Calculated properties

Task: estimate the GGA-PBEsol result for potassium trifluorocobaltate(II) (KCoF3) in P4/mmm (uniaxial [100] strain of -3%, laterally clamped).
Answer: avg. NN distance r_NN 2.141 Å, d_min(K–first shell) 2.789 Å and maximum first-shell K–neighbour separation r_max 2.851 Å

Task: estimate the r²SCAN result for Na2FCl in R-3m.
Answer: theoretical band gap E_g 5.00 eV

Task: estimate the MACE-MPA-0+D3(BJ) (machine-learned potential) result for AlInO3 in R-3 (remark: without LO-TO splitting).
Answer: highest-frequency Γ mode without LO–TO splitting 672 cm^-1

Q: What does DFT-LDA give for PdCo3Fe4 in P4/mmm (50% unlike-species pairs, P4/mmm ordering)?
A: The magnetic moment per atom is 1.14 Bohr magnetons per atom.

Q: What does GGA-PBEsol give for Ni9PtFeMn in Amm2 (uniaxial [100] strain of +4.5%, laterally clamped)?
A: The avg. NN distance r_NN is 2.463 Å, the d_min(Ni–first shell) is 2.435 Å and the maximum first-shell Ni–neighbour separation r_max is 2.591 Å.

Q: What does GGA-PBEsol give for molybdenum diboride (MoB2) in P63/mmc?
A: The cell volume per atom is 9.0 A^3/atom.
In experiments on MoB2 (P6/mmm), the volume is 8.14 Å³/atom (diffraction).

Task: estimate the r²SCAN result for ordered PdSe0.75S1.25 in R3 ((0001) plane strained biaxially by +0.8%).
Answer: theoretical band gap E_g 0.00 eV

Task: estimate the GGA-PBE result for NbN in Fm-3m.
Answer: density of states within about 0.2 eV of the Fermi energy 0.491 states/eV per atom, mean magnitude of the group velocity on the Fermi surface 8.010 10⁵ m/s, G_Hill 123.0 GPa, Hill Young's modulus E_H 325.5 GPa, second-order elastic constant C11 641.6 GPa and second-order elastic constant C12 139.6 GPa
Measurements on NbN (Fm-3m) find a shear modulus of 165 GPa (Voigt average of elastic constants measured by neutron scattering), a Young's modulus of 360 GPa (cubic, 298 K), a C11 of 608 GPa (295 K, neutron scattering) and a C12 of 134 GPa (295 K, neutron scattering).

Q: What does GGA-PBEsol give for PdCuAuGe in F-43m (at 5 GPa)?
A: The length of lattice vector a is 6.154 Å, the mass density is 12.53 g/cm³, the avg. NN distance r_NN is 2.665 Å and the Ge-site bond length averaged over the 8 nearest neighbours is 2.665 Å.

Q: What does HSE give for ScLuSi2O7 in C2 ((001) plane strained biaxially by +3%)?
A: The theoretical band gap E_g is 6.39 eV.

Task: estimate the MS2 result for Hf3Si3N8 in P31c (lattice fixed to that of Ge3Si3N8).
Answer: harmonic mean of the directional hole effective masses 1.875 m_e

Task: estimate the GGA-PBEsol result for GeZrO4 in P-4m2 (remark: doubtful).
Answer: harmonic mean of the directional hole effective masses 1.658 m_e